formula & symmetry & case & functional & remark & result & measured \\
\hline
tetragonal HgCd2S2Te & I-4m2 & - & Stillinger-Weber (force field) & - & G_VRH 25.38 GPa; Young's modulus (Voigt–Reuss–Hill average) 65.94 GPa; elastic stiffness constant C11 85.56 GPa; elastic stiffness constant C12 32.90 GPa; elastic stiffness constant C13 42.99 GPa; elastic stiffness constant C33 83.82 GPa & - \\
MnAuSe4 & P2/m & spins up-up-down & LDA & - & magnetization M 0.11 μ_B/atom & - \\
Nb3GaC2 & P63/mmc & - & PET-OMAD-S (machine-learned potential) & - & K_0 188 GPa & - \\
cubic potassium mercury chloride KHgCl3 & Pm-3m & - & HSE12s & doubtful & calculated minimum vertical band gap 2.397 eV & - \\
Y2Al3Si2 & C2/m & -3.6% biaxial strain in the (100) plane & r²SCAN & - & volume 18.0 Å³ per atom & unstrained Y2Al3Si2 (C2/m): volume 19.11 Å³/atom (293 K, diffraction) \\
InBi4Se7 & P-3m1 & - & GFN1-xTB (tight binding) & - & volume 25.4 Å³ per atom & - \\
triclinic calcium lanthanum platinum silicide CaLa3Pt2Si2 & P1 & - & PET-MAD-S 1.6 (machine-learned potential) & - & G_VRH 20.93 GPa; Young's modulus (Voigt–Reuss–Hill average) 56.71 GPa; maximum zone-centre vibrational frequency of the computational cell 288.0 cm^-1; total-energy difference E − E(ordered Pm) 0.371 meV atom⁻¹; polycrystalline Poisson's ratio ν (Hill average) 0.355; longitudinal sound speed in the polycrystalline material 3.541 km s⁻¹ & - \\
monoclinic Ge2SeTe & Cm & +3% biaxial strain in the (001) plane, other dimensions held & EV93 & - & calculated minimum vertical band gap 0.890 eV & - \\
monoclinic Cd6S2SeTe3 & Cm & -1% biaxial strain in the (001) plane & AM05 & - & harmonic mean of the directional hole effective masses 0.162 m_e; strain energy E_s 1.050 meV atom⁻¹; average of the two in-plane principal stresses (tension taken as positive) -0.552 GPa & - \\
MoAg & Pm-3m & - & LDA & without LO-TO splitting & highest phonon wavenumber at q = 0 (without LO–TO splitting) 179 cm^-1 & - \\
triclinic calcium magnesium molybdenum nitride CaMgMo2N6 & P1 & -2% biaxial strain in the (010) plane & vdW-DF & doubtful: the gap is so narrow that the bands may be inverted & m_e* 0.75 m_e & - \\
triclinic C54H58Ge2 & P-1 & - & rVV10 & - & lowest optical phonon frequency at Γ (imaginary shown as negative) 12.52 cm^-1 & - \\
La2GaTe & Cmcm & - & r²SCAN & - & ΔH_f -1.25 eV per atom & - \\
hexagonal Y-Ni-Mn-Al compound Y3Ni2MnAl3 & P-62m & spins up-up-down & GGA-PBEsol & doubtful & relative total energy (ferromagnetic start = 0) -19.06 meV per Mn atom & - \\
monoclinic Cu2MgSiS2Se2 & C2 & - & LDA & - & ΔH_f -0.67 eV per atom & - \\
monoclinic Ti-W compound Ti2W5 & C2/m & +1.6% uniaxial strain along [010] & r²SCAN & - & maximum distance from Ti to its first-shell neighbors 3.224 Å; mean ε_trans -0.478 % & - \\